DFT results

formula  symmetry  system  functional  remark  result  observed
FeBr2  -  freestanding sheet, biaxial in-plane strain ε = +2%  LDA  -  average DOS within approximately ±0.2 eV of the Fermi level 1.319 states/eV per atom; spin polarization P close to the Fermi level -100 %; maximum site-projected spin moment 3.326 μB  -
TaNb3VN5  R3m  at 4 GPa  PBEsol  -  average DOS within approximately ±0.2 eV of the Fermi level 0.519 states/eV per atom  -
ordered GaP0.75As0.25  #38  -  HSE06@PBE  -  theoretical smallest direct gap 1.913 eV  -
Re3B  #63  -  SCAN  -  average DOS within approximately ±0.2 eV of the Fermi level 0.538 states/eV per atom  -
GeSi2  #74  P = 1.5 GPa  Tersoff (force field)  without LO-TO splitting  highest optical phonon frequency at Γ 543 1/cm  -
ordered Sn0.125Si0.875  #215  -  GFN1-xTB (tight binding)  -  B0 85 GPa  -
zinc-blende AlP  F-43m  -  PBE+D3  -  mean atomic volume 20.8 A^3/atom  -
ordered Zr0.5Ti0.5CoSb  #115  -  BLYP  -  E_f -0.63 eV per atom  -
ordered YIn1.5Al0.5N3  #38  -  r2SCAN  doubtful  hole effective mass (harmonic mean over directions) 0.660 m_e  -
PdAuSn8  #21  -  PBE  -  E_f -0.12 eV per atom  -
FeCo2Pt  #25  ε_[010] = +1.6%, uniaxial  LDA  -  net spin moment 1.53 μB/atom  -
TiNiSn  #38  -  LDA  -  mean atomic volume 15.8 A^3/atom  TiNiSn (F-43m): volume 17.47 Å³/atom (diffraction)
rock-salt LuS  -  (110) in-plane biaxial strain of -3%  PBEsol  -  strain energy per atom 22.06 meV atom⁻¹; mean in-plane stress (negative in compression) -6.780 GPa  -
BaYAs  #139  -  PBEsol  -  mean atomic volume 27.3 A^3/atom  -
GaBNAs  P-6m2  -  PBE+D3(BJ)  without LO-TO splitting  highest optical phonon frequency at Γ 911 1/cm  -
CoPdF4  #65  (001) in-plane biaxial strain of +1%  PBE  -  a-axis length 7.052 Å; length of lattice vector b 7.101 Å; lattice parameter c 3.185 Å; calculated density 5.026 g/cm^3; average nearest-neighbour interatomic distance 2.043 Å; minimum distance from F to its nearest neighbors 1.973 Å  -
W2MoS5Se  #8  -  PBE  doubtful: it includes the strain energy of another functional's geometry  E_f -0.85 eV per atom  -
ordered Ba0.5Ca0.5AuSi  #25  -  PBEsol  -  mean atomic volume 24.3 A^3/atom  -
TiSSe  #156  at the lattice parameters of ZrSSe  HSE06  -  theoretical band gap 0.91 eV  -
ordered Mg0.5Zn0.5O  #46  -  mBJ  -  electron band mass 0.40 m_e  -
ScGa3B4O12  #155  -  MACE-MPA-0 (machine-learned potential)  -  lowest ω_opt(Γ) (< 0 if imaginary) 53.99 1/cm  -
Mo3NbS8  #187  -  PET-OMAD-S (machine-learned potential)  doubtful: it includes the strain energy of another functional's geometry  E_f -1.00 eV per atom  -
CdO  Fm-3m  -  r2SCAN0  -  theoretical smallest direct gap 2.976 eV  smallest direct gap 2.3 eV (rock salt)
sodalite-type Ca4Al6O13  -  -  PBE  doubtful  hole effective mass (harmonic mean over directions) 7.180 m_e  -
MoSSe  #156  (0001) in-plane biaxial strain of -1.5%  PBE+D3(BJ)  -  a-axis length 3.161 Å; lattice parameter c 24.93 Å; calculated density 6.372 g/cm^3; average nearest-neighbour interatomic distance 2.444 Å; minimum distance from Se to its nearest neighbors 2.506 Å; longest center-to-vertex distance in the Se coordination polyhedron 2.513 Å  MoSSe (P3m1): a = 3.25 Å (film, 1 layer, 13 K, STM height profile)
PtCuTi  #216  -  EAM (force field)  without LO-TO splitting  highest optical phonon frequency at Γ 272 1/cm  -
ordered Hg0.25Zn0.75S  #156  (0001) in-plane biaxial strain of -1.5%  PET-OMat-S (machine-learned potential)  -  mean atomic volume 21.3 A^3/atom  -
TaMoSSe3  #156  (0001) in-plane biaxial strain of +2%  LDA  -  theoretical band gap 0.00 eV  -
CdAl3  P-6m2  -  LDA  -  theoretical band gap 0.00 eV  -
InGa5P6  #156  +3.6% shear, axes [1-100] and [11-20]  PBE0@PBE  -  theoretical band gap 2.23 eV  -
InYTeSe  #46  -  LDA  -  theoretical band gap 0.15 eV  -
HgMnSSe  #8  (001) in-plane biaxial strain of +1.5%  PBEsol  -  maximum site-projected spin moment 4.095 μB; strain energy per atom 2.339 meV atom⁻¹; mean in-plane stress (negative in compression) 1.096 GPa  -